DFT results

## In2Se7 (space group P21/c)
r2SCAN+D4 results
shear modulus G: 8 GPa
Young modulus: 20 GPa

## Ge5 Se4 Te1 (space group C2/m, no. 12)
a learned potential, harmonic, on a structure that the potential relaxed and DFT didn't results
frequency of the softest zone-centre optic mode with a machine-learning interatomic potential (negative when imaginary): -104 cm-1
MLIP highest zone-center phonon frequency without the non-analytical correction: 167 cm-1
lowest phonon frequency at cell-doubling wavevectors from a machine-learning potential (negative if imaginary): -53 cm-1
largest imaginary phonon frequency from a machine-learning potential (given as negative, 0 if none): -104 cm-1
maximum phonon frequency (machine-learning potential): 198 cm-1

## tetragonal In2S3
hybrid DFT (HSE06) results
calculated bandgap: 1.90 eV
observed: band gap 2.1 eV

## Cu3 Ga4 Se8 (space group C2, no. 5), (1 0 0) face
RPBE results
remark: relaxed again to a volume 10% larger than its try's
ΔE_H (RPBE): -0.23 eV

## Ag2 Al5 Ta1 (space group Pmma, no. 51)
DFT (r2SCAN) results
formation energy from the elements: -0.12 eV/atom

## Cu1 Na1 S4 Si1 Zn1 (space group I-4, no. 82)
DFT (r2SCAN) results
mass density: 3.19 g/cm^3
energy relative to competing phases: 83 meV per atom
cohesive energy of the solid: 3.69 eV/atom

## BaO (space group P63/mmc)
DFT (r2SCAN) results
surface energy weighted by Wulff facet area fractions: 0.63 J m-2
dominant facet family's share of the equilibrium crystal shape (ECS) area: 36 %
flatness of the equilibrium crystal habit: 1
elongation of the Wulff shape: 1.22
Wadell sphericity of the Wulff polyhedron: 0.95
5 nm particle formation energy: -2.644 eV/atom

## Bi2 O8 Se2 (space group P21/c, no. 14)
HSE06+D3 results
formation energy from the elements: -0.91 eV/atom

## O4 Si1 Ti1 (space group Cmcm, no. 63), ion: H, by: interstitial, directions: 1
a learned potential (on structures that it relaxed and DFT didn't) results
hydrogen interstitial migration energy along the most favorable pathway (machine-learning potential): 0.08 eV

## B1 C1 Mo1 N1 Zr2 (space group Cmcm, no. 63)
DFT (r2SCAN) results
mass density: 7.39 g/cm^3
energy relative to competing phases: -3 meV per atom
cohesive energy of the solid: 7.13 eV/atom
electronic density of states at the Fermi level N(E_F): 0.19 per eV per atom

## In2 Se1 (space group P-3m1, no. 164), (0001) face
r2SCAN+rVV10 results
workfunction: 3.81 eV

## As3 Li1 O8 (space group C2/c, no. 15)
r2SCAN+rVV10 results
formation energy from the elements: -1.44 eV/atom

## O12 Ta1 W1 Y5 (space group P-1, no. 2), (0 0 1) face
DFT (r2SCAN) results
remark: may be polar
surface energy per unit area: 1.27 J m-2

## Hf2Ta6B6C5 (space group P-6m2)
DFT (r2SCAN) results
calculated bandgap: 0.00 eV

## Lu6 Mg1 Pt7 (space group R-3, no. 148)
MS2 results
formation energy from the elements: -1.13 eV/atom

## TlCd2InO2(OH)4F2 (space group P1), (021) surface
HSE06, as a correction to r2SCAN+rVV10 results
ionization potential from the HSE06 hybrid functional: 7.55 eV
hybrid-functional (HSE06) electron affinity at the most stable facet: 4.73 eV

## Hf3TaC4 (space group C2/m)
DFT (r2SCAN) results
cell volume per atom: 12.1 Å³ per atom

## In1 Sn1 Ti2 (space group I4/mmm, no. 139)
DFT (r2SCAN) results
shear modulus G: 55 GPa
Young modulus: 137 GPa

## YAu3Zn2 (space group P-3m1), (0001) surface
the study of adsorption in BEEF-vdW (on RPBE's structures) results
BEEF-vdW ensemble uncertainty in the H adsorption energy: 0.11 eV
BEEF-vdW uncertainty in the adsorption energy of CO: 0.10 eV
BEEF-vdW error estimate for the adsorption energy of H relative to that of CO: 0.10 eV

## Mo1 Nb2 Si1 Te6 (space group Pnma, no. 62)
optB86b-vdW results
total magnetic moment per atom: 0.00 Bohr magnetons per atom

## Ge1 La6 Te7 (space group P21, no. 4)
r2SCAN+rVV10 results
mass density: 6.73 g/cm^3
energy relative to competing phases: 5 meV per atom
cohesive energy of the solid: 5.14 eV/atom

## Na1 Sc1 Te1 (space group I4/mmm, no. 139)
DFT (PBEsol) results
remark: the magnetic order is undecided
site magnetic moment (max.): 0.49 μB
saturation magnetic polarisation J_s: 0.00 T
unsigned degree of spin polarisation at E_F: 0.00 %
lowest energy among non-FM spin configurations, referenced to FM: -1 meV per magnetic atom

## LaLuO3 (space group Pnma), (112) surface
DFT (r2SCAN) results
surface energy per unit area: 1.20 J m-2

## YInO3 (space group P63cm)
hybrid DFT (HSE06) results
cell volume per atom: 13.9 Å³ per atom
observed: volume 13.86 Å³/atom (diffraction)

## O3 Tl2 Zr1 (space group Cmcm, no. 63)
HSEsol results
formation energy from the elements: -1.93 eV/atom

## cubic Laves phase SrIr2
r2SCAN, from the Fermi surface results
average plasma frequency ω_p: 3.58 eV

## Fe8Ga (space group I4/mmm)
DFT (r2SCAN) results
cell volume per atom: 12.0 Å³ per atom

## Ca2 Co1 Fe1 O5 (space group Ima2, no. 46)
DFT (r2SCAN) results
calculated bandgap: 0.45 eV

## S2 Tl1 (space group I4/mcm, no. 140)
r2SCAN+rVV10 results
cell volume per atom: 23.6 Å³ per atom

## Al4 C5 Si2 (space group P21/c, no. 14)
DFT (r2SCAN) results
mass density: 3.08 g/cm^3
energy relative to competing phases: 26 meV per atom
cohesive energy of the solid: 5.84 eV/atom

## double perovskite La2MgSnO6
r2SCAN+U, scaled to measurement results
E_em(Mn²⁺) from r²SCAN+U: 1.76 eV

## Mo1 O10 Ti1 V2 (space group P21, no. 4)
r2SCANh results
total magnetic moment per atom: 0.00 Bohr magnetons per atom